ScLaO3 (P3m1, trigonal), on the lattice of LaLuO3
functional: PBEsol
elastic constant C11: 167.8 GPa
elastic constant C12: 112.8 GPa
elastic constant C13: 51.39 GPa
elastic constant C33: 93.58 GPa
elastic constant C44: 49.39 GPa

zinc-blende GaP (F-43m)
functional: PW91
bulk modulus: 79 GPa
experiment: bulk modulus 88 GPa (zincblende)

β-SnS, -0.8% uniaxial strain along [001]
functional: rev-vdW-DF2
remark: without LO-TO splitting
highest zone-center phonon frequency: 233 cm⁻¹

Ni4SiGe3 (Pm, monoclinic), +2% uniaxial strain along [010], other dimensions held
functional: PET-OMAD-S (machine-learned potential)
energy relative to the unstrained cell: 2.953 meV/atom
uniaxial stress, positive in tension: 3.667 GPa

Sc5AlN6 (P2/m), -3% uniaxial strain along [001]
functional: PBEsol
volume: 11 Å³ per atom

AlGaIn2O6 (Cm, monoclinic), +2% biaxial strain in the (001) plane
functional: PBEsol
volume: 12 Å³ per atom

AlInGa2O6 (P-3m1)
functional: PBEsol
lattice constant a: 3.211 Å
lattice constant c: 11.97 Å
density: 5.858 g/cm³
mean distance to the nearest neighbour: 1.961 Å
shortest distance from Ga to its first shell of neighbours: 1.854 Å
longest distance from Ga to its first shell of neighbours: 1.996 Å

In2GaAl2P5 (Cm)
functional: LDA
theoretical smallest direct gap: 1.297 eV

Mg3PSb (P3m1, trigonal), at 4 GPa
functional: RPBE
volume: 22 Å³ per atom

VOBr, nanosheet, +2% biaxial strain in its plane
functional: optB86b-vdW+U
remark: doubtful: the run may have ended in a false, metastable or unconverged electronic or spin state
work function: 5.9 eV

SnZnAs2 (P3m1, trigonal)
functional: PBEsol
remark: doubtful: it includes the strain energy of another functional's geometry
formation energy: -0.1 eV per atom
experiment: SnZnAs2 (I-42d): formation enthalpy -58.6 kJ/mol

SnO2 (P6222, hexagonal)
functional: PBE
volume: 23 Å³ per atom
experiment: SnO2 (P42/mnm): volume 11.92 Å³/atom (diffraction)

RhRu (C2, monoclinic), +1% biaxial strain in the (010) plane
functional: revTPSS
density of states within about 0.2 eV of the Fermi level: 0.994 states/eV per atom

hexagonal La2O2S (P-3m1), +2.4% uniaxial strain along [0001]
functional: PW91
remark: doubtful
mean electron effective mass: 1.21 electron masses

Zr2WNbSe8 (P3m1, trigonal), at 6 GPa
functional: GFN1-xTB (tight binding)
volume: 19 Å³ per atom

Al2InAs2Sb (Cm, monoclinic)
functional: MACE-MPA-0+D3(BJ) (machine-learned potential)
lowest optical phonon at the zone centre (negative if imaginary): 58.20 cm⁻¹

MoGeO4 (I-4m2, tetragonal), at 6 GPa
functional: SevenNet-0+D3(BJ) (machine-learned potential)
lowest optical phonon at the zone centre (negative if imaginary): 142.9 cm⁻¹

ZrO2 (P42/nmc), at 4 GPa
functional: PBE
volume: 11 Å³ per atom
experiment: ZrO2 (P42/nmc) at ambient pressure: volume 11.16 Å³/atom (diffraction)

NbMoN2 (P-6), -1.5% uniaxial strain along [11-20], other dimensions held
functional: PBEsol
mean distance to the nearest neighbour: 2.029 Å
shortest distance from Nb to its first shell of neighbours: 2.000 Å
longest distance from Nb to its first shell of neighbours: 2.142 Å

LaCu3Sn2 (P6/mmm)
functional: PET-OMat-S (machine-learned potential)
elastic constant C44: 31.59 GPa
Poisson's ratio (Hill average): 0.344
longitudinal speed of sound in a polycrystal: 3.774 km/s
transverse speed of sound in a polycrystal: 1.840 km/s
elastic Debye temperature: 225.9 K

CaSc2ZrO6 (P21/c)
functional: PBEsol
mean distance from the Ca site to its 4 nearest neighbours: 2.195 Å

Pt3PdGeSi3 (Pm), -3% biaxial strain in the (010) plane
functional: PBE
density of states within about 0.2 eV of the Fermi level: 0.242 states/eV per atom
energy relative to the unstrained cell: 18.15 meV/atom
mean in-plane stress, positive in tension: -6.198 GPa

ZnVO3 (Cmcm)
functional: MACE-MPA-0 (machine-learned potential)
lowest optical phonon at the zone centre (negative if imaginary): 76.00 cm⁻¹

Al2W3TiC2 (P-6m2, hexagonal)
functional: MACE-MPA-0 (machine-learned potential)
shear modulus (Hill average): 106.6 GPa
Young's modulus (Hill average): 271.9 GPa
highest zone-centre vibration of the computed cell: 583.0 cm⁻¹
energy relative to the P3m1 order: 5.467 meV/atom